## Hf<sub>2</sub>Ru<sub>3</sub>Si<sub>3</sub>V [Amm2]
SevenNet-0 (machine-learned potential) results
volume: 15 Å³ per atom

## InLaPt<sub>4</sub> [F-43m], +1% biaxial strain in the (001) plane
MACE-MPA-0 (machine-learned potential) results
volume: 20 Å³ per atom

## CdMg<sub>3</sub>O<sub>6</sub>Zn<sub>2</sub> [P3m1], -2% biaxial strain in the (0001) plane
SevenNet-l3i5 (machine-learned potential) results
volume: 13 Å³ per atom

## BaB2SnO6 [R-3]
r2SCAN results
volume: 13 Å³ per atom

## ordered Ge<sub>0.375</sub>Si<sub>0.625</sub> [Cmm2], -0.8% uniaxial strain along [010]
PBEsol results
volume: 21 Å³ per atom

## FNa<sub>2</sub>O<sub>8</sub>P [P3]
WC results
volume: 18 Å³ per atom

## fluorite-type silica
PBE+D2 results
volume: 8 Å³ per atom
measured: SiO2 (P3221): volume = 13.03 Å³/atom (diffraction)

## HfS<sub>2</sub>Se<sub>2</sub>Sn [P3m1]
optB88-vdW results
volume: 25 Å³ per atom

## SnPtS4 [P2/m]
PBE+D3(BJ) results
volume: 20 Å³ per atom

## alpha-silicon nitride
PET-OMat-S+D3(BJ) (machine-learned potential) results
volume: 10 Å³ per atom
measured: volume = 10.49 Å³/atom (diffraction)

## ordered Pd<sub>2</sub>Ge<sub>0.5</sub>Si<sub>0.5</sub> [C2/m]
PBE results
volume: 15 Å³ per atom

## bronze-phase titanium dioxide
PBE results
volume: 12 Å³ per atom
measured: TiO2 (P42/mnm): volume = 10.39 Å³/atom (300 K, diffraction)

## ordered ZnS<sub>0.875</sub>Se<sub>0.125</sub> [P3m1], -0.75% biaxial strain in the (0001) plane
MACE-MPA-0 (machine-learned potential) results
volume: 20 Å³ per atom

## GeO<sub>6</sub>Si<sub>2</sub> [C2], -0.8% uniaxial strain along [001]
PW91 results
volume: 13 Å³ per atom

## C<sub>5</sub>Si<sub>4</sub>Ta [R3m]
PBE results
volume: 11 Å³ per atom

## Br<sub>6</sub>Cs<sub>2</sub>PbSn [P4/mmm], +2.4% biaxial strain in the (110) plane
PBE results
volume: 43 Å³ per atom

## Al<sub>3</sub>AsP<sub>2</sub> [P3m1], -1% uniaxial strain along [0001]
SevenNet-l3i5+D3(BJ) (machine-learned potential) results
volume: 21 Å³ per atom

## As<sub>2</sub>CoEuMn [I-4m2], +1.2% uniaxial strain along [110]
PBEsol results
volume: 16 Å³ per atom

## body-centered cubic tantalum
PW91 results
volume: 18 Å³ per atom
measured: volume = 18.06 Å³/atom (diffraction)

## open-framework silicon (Si24) [Cmcm]
PBE results
volume: 22 Å³ per atom
measured: Si (Fd-3m): volume = 20.02 Å³/atom (diffraction)

## cadmium metasilicate [Cm]
SevenNet-0 (machine-learned potential) results
volume: 12 Å³ per atom
measured: CdSiO3 (P21/c): volume = 12.62 Å³/atom (293 K, diffraction)

## ReSnS<sub>2</sub>Se<sub>2</sub> [P3m1, trigonal]
rev-vdW-DF2 results
volume: 21 Å³ per atom

## Sc2Ta2Al3 [P6/mmm]
PBEsol results
volume: 18 Å³ per atom

## NbS<sub>4</sub>Sn [C2/m], +2.4% biaxial strain in the (100) plane
PBE+D3(BJ) results
volume: 22 Å³ per atom

## GeN<sub>2</sub>OSi [P2<sub>1</sub>]
PBEsol results
volume: 13 Å³ per atom

## Au [Im-3m]
AM05 results
volume: 17 Å³ per atom
measured: Au (Fm-3m): volume = 16.96 Å³/atom (diffraction)

## CrMn<sub>2</sub>Ni<sub>3</sub>P<sub>3</sub> [Amm2], -1% biaxial strain in the (010) plane
PET-OMat-S (machine-learned potential) results
volume: 11 Å³ per atom

## CoGeSi<sub>3</sub>Ti<sub>3</sub> [Pm]
PBE results
volume: 14 Å³ per atom

## AlAs<sub>3</sub>GaIn [Cm], -0.5% uniaxial strain along [001]
PBEsol results
volume: 24 Å³ per atom

## NaCoF4 [Cmmm], -0.5% biaxial strain in the (001) plane
PBEsol results
volume: 13 Å³ per atom

## Ba<sub>2</sub>O<sub>9</sub>SrTi<sub>3</sub> [Cm], +0.5% biaxial strain in the (001) plane
PBE results
volume: 13 Å³ per atom

## chalcopyrite zinc tin arsenide
PBEsol+D3(BJ) results
volume: 24 Å³ per atom
measured: volume = 25.04 Å³/atom (diffraction)